DFT results

When TiCoB<sub>2</sub> [#14] is calculated with PET-OMat-S (machine-learned potential), the lowest optical phonon at the zone centre (negative if imaginary) is 143.8 cm⁻¹.

When TiFe<sub>2</sub>Ga [#225] is calculated with PBEsol, the volume is 11.9 Å³/atom. Experimentally, it has a volume of 12.54 Å³/atom (diffraction).

When NaBrF<sub>2</sub> [#166] is calculated with rMS-RPBEl, the median energy of the optical transitions is 8.623 eV.

We ran r2SCAN on BaNiPdP<sub>4</sub> [#119] (-1.5% [100] uniaxial strain) and found that its density of states within about 0.2 eV of the Fermi level is 0.326 states/eV per atom, its energy relative to the unstrained cell is -0.342 meV/atom and its uniaxial stress, positive in tension is 0.044 GPa.

When V₃WCN₂ [No. 44] is calculated with r2SCAN, the density of states within about 0.2 eV of the Fermi level is 0.554 states/eV per atom.

When Pb2Zn2SeTe3 [P-4m2] is calculated with EV93, the calculated band gap is 0.44 eV.

We ran vdW-DF3-opt1 on TaW<sub>6</sub>Nb [#123] and found that its formation energy is -0.08 eV/atom.

When Rb<sub>2</sub>GeSe<sub>2</sub>O<sub>8</sub> [#166] is calculated with OFR2, the formation energy is -1.07 eV/atom.

We ran r2SCAN+D3(BJ) on C<sub>12</sub>H<sub>16</sub>Cl<sub>4</sub>N<sub>2</sub>O<sub>6</sub>Pt [#2] (at p = 8 GPa) and found that its longest distance from C to its first shell of neighbours is 1.467 Å and its change in volume is -21.56 %.

When Ca<sub>4</sub>SbS<sub>2</sub>Cl [#139] is calculated with r2SCAN, the bulk modulus is 46 GPa.

When PtPd3Co4 [I4/mmm] is calculated with PBEsol+SOC, the net magnetic moment is 1.09 μB/atom.

When kesterite Cu2ZnSnSe4 [I-4] (+4.5% shear strain between [100] and [001]) is calculated with BLYP+D3, the energy relative to the unstrained cell is 5.104 meV/atom and the shear stress is 1.554 GPa.

We ran rMS-RPBEl on Ag<sub>6</sub>InSn<sub>2</sub> [#12] and found that its volume is 20.6 Å³/atom.

When ZrIrSi [#189] is calculated with LDA, the density of states within about 0.2 eV of the Fermi level is 0.511 states/eV per atom.

We ran r2SCAN on Sn<sub>3</sub>Pb<sub>3</sub>C<sub>4</sub>Ge<sub>2</sub> [#25] (-2% [100] uniaxial strain) and found that its density of states within about 0.4 eV of the Fermi level is 0.145 states/eV per atom, its energy relative to the unstrained cell is 3.590 meV/atom and its uniaxial stress, positive in tension is -2.594 GPa.

When Sr3GeO [Pnma] (+2.4% uniaxial strain along [010]) is calculated with r2SCAN, the lattice constant a is 7.140 Å, the lattice constant b is 10.37 Å, the lattice constant c is 7.098 Å, the density is 4.443 g/cm³, the mean distance to the nearest neighbour is 2.699 Å and the shortest distance from Sr to its first shell of neighbours is 2.558 Å. Measurements on Sr3GeO (Pnma) find a = 7.15, b = 10.1, c = 7.13 Å (X-ray diffraction, on the paper's own axes).